DFT results

PET-OMAD-S+D3(BJ) (machine-learned potential) run on Al₈Sb₇As (Fmm2) finished: average volume per atom = 27.4 Å3/atom
DFT-PBEsol run on AuIn2 (I4/mcm) finished: ΔEf = -0.18 eV/atom [expt.: AuIn2 (Fm-3m): formation enthalpy -18 kcal/mol (298.15 K)]
DFT (r2SCAN) run on HfCu₄GeO₈ (C2/m) finished: ΔEf = -1.53 eV/atom
DFT (r2SCAN) run on copper indium diselenide (CuInSe₂) (R3̄m) finished: average volume per atom = 20.2 Å3/atom [expt.: CuInSe2 (I-42d): volume 24.29 Å³/atom (diffraction)]
r2SCAN+rVV10 run on Ir₂PtCoSi₄ (Pm) finished: average DOS within approximately ±0.2 eV of the Fermi level = 0.215 states/eV per atom
r2SCAN+D3(BJ) run on SnSSe (Pbcm) finished: average volume per atom = 31.0 Å3/atom
DFT (r2SCAN) run on V6CrGe (Pm-3), +2.4% uniaxial strain along [001], other dimensions held finished: average DOS within approximately ±0.2 eV of the Fermi level = 0.827 states/eV per atom, E(ε) − E(0) = 7.668 meV per atom, uniaxial stress σ (positive in tension) = 7.748 GPa
MACE-MPA-0 (machine-learned potential) run on Sn₄FeSc₂Ge₂ (I4/mmm) finished: lowest q = 0 optical phonon frequency ν_opt (minus sign if imaginary) = 23.41 1/cm
DFT (r2SCAN) run on Ag₄Au₃Sr₂ (Fmmm), uniaxial strain ε = -0.75% along [001] finished: length of lattice vector a = 5.565 Å, unit-cell parameter b = 9.750 Å, c-axis lattice parameter = 14.37 Å, calculated density = 10.21 g/cm^3, average nearest-neighbor distance = 2.875 Å, shortest Sr–X distance (X in the first shell) = 3.254 Å
r2SCAN+D3(BJ) run on C₈H₆S₂ (P2₁/c), applied [001]–[010] shear of +3.6% finished: E(ε) − E(0) = 0.295 meV per atom, tangential stress = 0.230 GPa
AM05 run on Pt₂CoMo (Pmm2), +−+− spin arrangement finished: net magnetic moment μ = 0.00 μB/atom
DFT-PBEsol run on FeNi2Te4 (C2/m), -1% biaxial strain in the (100) plane finished: first-shell Ni bond distance (max.) = 2.757 Å, εzz (z normal to the (100) plane) = 1.076 %
optPBE-vdW run on AsS₂ (C2/m), uniaxial strain ε = +1% along [010] finished: orientationally averaged effective hole mass (harmonic average) = 0.451 m_0, E(ε) − E(0) = 0.490 meV per atom, uniaxial stress σ (positive in tension) = 0.670 GPa
DFT (r2SCAN) run on TiFeNiAl (F-43m) (remark: doubtful) finished: average volume per atom = 12.4 Å3/atom
DFT-PBEsol run on Co₁₀Cu₂MoW₃ (P4/mmm), under 5 GPa pressure finished: average DOS within approximately ±0.4 eV of the Fermi level = 0.997 states/eV per atom, spin polarization near the Fermi level = -9.07 %
HISS run on TaInCd₂O₆ (R3), lattice fixed to that of Mn₂InTaO₆ finished: computed minimum direct band gap = 5.163 eV